Simulation summary

r²SCAN run on Cs2RbSrSiS4Br [P21/c, monoclinic] finished: incompressibility = 17 GPa
r²SCAN run on Ca3MgO (calcium magnesium oxide) [Pm-3m, cubic] finished: shear modulus = 26 GPa, Young's modulus = 66 GPa
Boltzmann equation in PET-MAD, on a structure that the potential relaxed and DFT didn't run on indium mononitride [P42/mnm, tetragonal], temperature: 300 finished: fractional contribution of the wave-like channel to κph at T = 300 K from the BTE using a machine-learning potential (MLP) = 0.11 %, fraction of the scattering of heat-carrying phonons arising from four-phonon (4ph) processes at 300 K in a Boltzmann transport calculation with a machine learning interatomic potential (MLIP) = 6.5 %, cutoff MFP giving half of the total lattice thermal conductivity at 300 K by the BTE with a machine-learned force field = 271.3 nm, 300 K lattice thermal conductivity (LTC) along a from the Peierls–Boltzmann equation using a machine-learned potential = 55.96 W/(m·K), κL along b at 300 K (BTE, MLIP) = 55.96 W/(m·K), MLIP-based BTE lattice thermal conductivity along c at 300 K = 74.45 W/(m·K) [experimental value: InN (P63mc): thermal conductivity 120 W/(m K) (295 K), thermal conductivity 1.2 W/(cm K), or 120 W/(m K)]
r²SCAN run on La2SiP2O2 [Ibam, orthorhombic] finished: ΔEf = -2.25 eV per atom
r²SCAN run on intermetallic AgZn3 (100) [Pmmn, orthorhombic] finished: surface energy = 0.94 J m⁻²
r²SCAN run on Ba2Si5N8 [Pmn21, orthorhombic] finished: shear modulus = 109 GPa, Young's modulus = 270 GPa
rev-vdW-DF2 run on BF3 [P63/m] finished: atomic volume = 13.7 Å³ per atom [experimental value: BF3 (P-1): volume 14.54 Å³/atom (diffraction)]
r²SCAN+rVV10 run on ZnIrSbS2 [Pca21, orthorhombic] finished: crystallographic density Dx = 7.91 g cm⁻³, ΔE vs. competing phases = 63 meV per atom, cohesive energy of the solid = 4.33 eV per atom
r²SCAN run on TaVN (tantalum vanadium nitride) [P4/nmm, tetragonal] finished: atomic volume = 11.5 Å³ per atom
r²SCAN run on intermetallic TaWReBe (311) [F-43m, cubic] finished: surface energy = 2.10 J m⁻²
r²SCAN run on intermetallic TaNiAl [F-43m, cubic] finished: ΔEf = -0.38 eV per atom
r²SCAN run on intermetallic Fe2CoPt [Fm-3m, cubic] finished: ΔEf = -0.17 eV per atom
Boltzmann equation in r²SCAN run on CsSr2I5 [I4/mcm] finished: mean fractional phonon linewidth at T = 300 K from r²SCAN Boltzmann transport calculations = 8.44 %
r²SCAN run on intermetallic Sc2HfAu3 [P21/m, monoclinic] finished: ΔEf = -0.76 eV per atom
r²SCAN run on LuNb5C6 (lutetium niobium carbide) [C2/m, monoclinic] finished: incompressibility = 282 GPa
Boltzmann equation in PET-MAD, on a structure that the potential relaxed and DFT didn't run on CsLiSc2Si4O12 [C2/m, monoclinic], temperature: 300 finished: cutoff MFP giving half of the total lattice thermal conductivity at 300 K by the BTE with a machine-learned force field = 12.0 nm, 300 K lattice thermal conductivity (LTC) along a from the Peierls–Boltzmann equation using a machine-learned potential = 10.36 W/(m·K), κL along b at 300 K (BTE, MLIP) = 9.99 W/(m·K), MLIP-based BTE lattice thermal conductivity along c at 300 K = 1.01 W/(m·K)